{"compound": "LaRh", "space_group": "P63/mmc", "method": "DFT (r2SCAN)", "average volume per atom [Å³/atom]": 24.9}
{"compound": "Ti2Zn3Si", "space_group": "Pmc21", "method": "DFT (r2SCAN)", "average volume per atom [Å³/atom]": 14.5}
{"compound": "UTi", "space_group": "#191", "method": "DFT (r2SCAN)", "average volume per atom [Å³/atom]": 18.1}
{"compound": "Li3Pd12CuB2", "space_group": "#8", "method": "DFT (r2SCAN)", "average volume per atom [Å³/atom]": 14.0}
{"compound": "Co2NbIn", "space_group": "#225", "method": "DFT (r2SCAN)", "average volume per atom [Å³/atom]": 14.5}
{"compound": "Mn2SiC", "space_group": "#166", "method": "DFT (r2SCAN)", "average volume per atom [Å³/atom]": 10.5}
{"compound": "CoRh3O6", "space_group": "C2/m", "method": "r2SCAN+U", "average volume per atom [Å³/atom]": 11.5}
{"compound": "Cu5ScO4", "space_group": "#71", "method": "DFT (r2SCAN)", "average volume per atom [Å³/atom]": 12.0}
{"compound": "V4ZnGa3", "space_group": "#115", "method": "DFT-PBEsol", "average volume per atom [Å³/atom]": 13.6}
{"compound": "NbVO5", "space_group": "Pmn21", "method": "DFT (r2SCAN)", "average volume per atom [Å³/atom]": 13.1}
{"compound": "FeRh3Bi12", "space_group": "#148", "method": "r2SCAN+rVV10", "average volume per atom [Å³/atom]": 28.0}
{"compound": "Ru3Ir", "space_group": "#194", "method": "DFT (r2SCAN)", "average volume per atom [Å³/atom]": 13.7}
{"compound": "Co2B6O9F3(NO3)", "space_group": "R-3", "method": "r2SCAN+U+rVV10", "average volume per atom [Å³/atom]": 9.2}
{"compound": "MnPdPt", "space_group": "#25", "method": "DFT (r2SCAN)", "average volume per atom [Å³/atom]": 14.8}
{"compound": "PaMn2Al2", "space_group": "#139", "method": "DFT (r2SCAN)", "average volume per atom [Å³/atom]": 18.6}
{"compound": "Cr6B", "space_group": "R-3m", "method": "DFT (r2SCAN)", "average volume per atom [Å³/atom]": 11.5}
{"compound": "CaRhGa2", "space_group": "#63", "method": "DFT (r2SCAN)", "average volume per atom [Å³/atom]": 19.0}
{"compound": "Cu3SF", "space_group": "#2", "method": "r2SCAN+rVV10", "average volume per atom [Å³/atom]": 14.7}
{"compound": "K2O", "space_group": "#227", "experiment": "K2O (Fm-3m): volume = 22.22 Å³/atom (diffraction)", "method": "DFT (r2SCAN)", "average volume per atom [Å³/atom]": 31.1}
{"compound": "IrPtSnSiSb", "space_group": "#1", "method": "r2SCAN+rVV10", "average volume per atom [Å³/atom]": 19.2}
{"compound": "SrGaS3", "space_group": "C2", "method": "DFT (r2SCAN)", "average volume per atom [Å³/atom]": 23.9}
{"compound": "SbB2O3F3", "space_group": "P-1", "method": "rev-vdW-DF2", "average volume per atom [Å³/atom]": 12.5}
{"compound": "Tl5Si2", "space_group": "#166", "method": "DFT (r2SCAN)", "average volume per atom [Å³/atom]": 27.8}
{"compound": "Sr4O3", "space_group": "P63/mmc", "method": "DFT (r2SCAN)", "average volume per atom [Å³/atom]": 21.2}